First-principles data

compound, space group, system, experiment, theory, remark, result
Sr3Au2, R-3, "wavelength: 633, thickness: 10", -, PBEsol, -, "minimum plasma energy over polarizations 2.03 eV; Ep,mid/Ep,max of the three principal plasma energies 0.77; 633 nm reflectivity 68 %; −ε′/ε″ (633 nm) 1.03; lightness in CIE L*a*b* colour space 85; a* -2"
Bi2PbS4, R-3m, -, -, PBEsol, -, static relative permittivity 58
GaLa3, Cmcm, -, -, r2SCAN, -, maximum local magnetic moment 0.23 Bohr magnetons; magnetic polarization J 0.00 T; absolute DOS spin polarization at EF 0.0 %; FM stabilisation energy against the most favourable competing order -5 meV per magnetic atom
LuCl3, C2/m, -, "density 3.98 g/cm³ (monoclinic, 298 K, X-ray density)", rev-vdW-DF2, -, D_calc 4.08 g cm⁻³; signed distance to the hull of all other phases (positive above) -1051 meV atom⁻¹
AgLi4Cl5, I4/mmm, -, -, r2SCAN+rVV10, or more, maximum eigenvalue of the hole effective-mass tensor 50 m₀
CdGeO3 perovskite, Pnma, -, CdGeO3 (C2/c): volume 13.41 Å³/atom (diffraction), r2SCAN, -, mean atomic volume 10 A^3/atom
SnBi2Te2F, P-3m1, -, -, "a learned potential, harmonic, on a structure that the potential relaxed and DFT didn't", -, "lowest Γ-point optical phonon frequency from a machine-learned potential (negative if imaginary) -95 cm-1; highest Γ-point phonon frequency without LO-TO splitting (machine-learning potential) 202 cm-1; MLIP-predicted frequency of the softest cell-doubling mode (negative for an unstable mode) -122 cm-1; largest imaginary phonon frequency from a machine-learning potential (given as negative, 0 if none) -131 cm-1; maximum phonon frequency (machine-learning potential) 204 cm-1"
Nb2CuLiO6, R3, -, -, an optimally tuned hybrid (PBE-based), -, tuned SR EXX fraction 27.6 %; ⟨r²⟩ − ⟨r⟩² of the Wannier function used for tuning 2.08 Å²
TiLi3S3Br, Amm2, -, -, r2SCAN+rVV10, -, D_calc 2.97 g cm⁻³; cohesive energy 4.13 eV/atom
Pb2Ni3S2, R-3m, -, -, r2SCAN, -, "spin polarization P of the electric current (P < 0 for minority spin) 0.0 %; lowest plasma frequency ωp along any direction 1.91 eV; maximum plasma frequency over all directions 2.11 eV; bulk resistivity times mean free path, ρ0λ 34.4 10⁻¹⁶ Ω m²; (ρλ)_min (best transport axis) 31.7 10⁻¹⁶ Ω m²; resistivity–mean free path product along the least favorable axis 41.6 10⁻¹⁶ Ω m²"
Cs2InCrBr6, Fm-3m, -, -, r2SCAN, -, enthalpy of formation -1.4 eV/atom
Li2Cd2AlP3, Imm2, -, -, "r2SCAN, averaged at 300 K", -, average effective mass of holes 0.40 m₀